{"formula": "orthorhombic Nb3W4Mo", "sg": "Cmm2", "case": "+1% (001) biaxial strain", "xc": "PBE", "computed band gap Eg [eV]": 0.00}
{"formula": "Rb2GeS3", "sg": "C2/m", "case": "+4.5% biaxial strain in the (001) plane", "xc": "HSE06@PBE", "computed band gap Eg [eV]": 3.38}
{"formula": "CuAlTe2", "sg": "P3m1", "case": "at 4 GPa", "xc": "B3LYP", "computed band gap Eg [eV]": 0.69, "experiment": "CuAlTe2 (I-42d) at ambient pressure: band gap = 2.06 eV"}
{"formula": "SnSiO4", "sg": "P21", "case": "+4.5% uniaxial strain along [010]", "xc": "HSE06@PBE", "computed band gap Eg [eV]": 4.29}